Calculated properties

PBE0 gives CdS (cadmium sulfide) (F-43m) (at the lattice parameters of CdSe) a calculated minimum direct band gap of 2.280 eV. In the lab, unstrained CdS (sphalerite, F-43m) shows a band gap of 2.42 eV (298 K).

r²SCAN+D3(BJ) predicts that Ga2SeS (R3m) (+1.12% shear, axes [1-100] and [0001]) has a calculated energy gap of 1.68 eV.

r2SCAN gives AlGa3P3N (R3m) a calculated energy gap of 0.37 eV.

PBEsol gives GaAl4Sb5 (R3m) an atomic volume of 29.0 A^3/atom.

PET-OMat-S (machine-learned potential) predicts that TiRu3Al2 (P-3m1) has a formation energy from the elements of -0.71 eV atom⁻¹.

WC gives simple cubic germanium an atomic volume of 19.6 A^3/atom. Experimentally, Ge (Fd-3m) has a volume of 22.63 Å³/atom (298 K, diffraction).

mBJ gives cubic CaTiO3 (Pm-3m) a calculated energy gap of 2.97 eV. Measurements on CaTiO3 (Pnma) find a band gap of 3.4 eV (single crystal).

r2SCAN gives VRuO4 (Cmmm) a density of states within about 0.2 eV of the Fermi energy of 0.577 states/eV per atom.

PBE gives MnFe2Ni9 (P-3m1) (+1.5% isotropic strain within the (0001) plane) a density of states within about 0.4 eV of the Fermi energy of 0.842 states/eV per atom, a spin polarisation near the Fermi level of -43.42 %, a largest atomic spin magnetic moment of 3.362 μB, a total energy per atom referenced to zero strain of 6.036 meV atom⁻¹ and an avg. in-plane stress (+ = tension) of 5.500 GPa.

PBE gives NbTaN2 (P-3m1) (at the lattice parameters of HfTaN2) a mean Fermi speed of 3.745 10⁵ m/s.

PBEsol predicts that InGaSb2 (Ima2) has a mass density of 5.629 g/cc, an average nearest-neighbor distance of 2.697 Å, a lattice constant a of 8.940 Å, a lattice parameter b of 8.949 Å and a lattice constant c of 12.63 Å.

PET-MAD-S 1.6 (machine-learned potential) predicts that NbCu2 (P6422) (remark: without LO-TO splitting) has a highest Γ-point phonon frequency of 244 1/cm.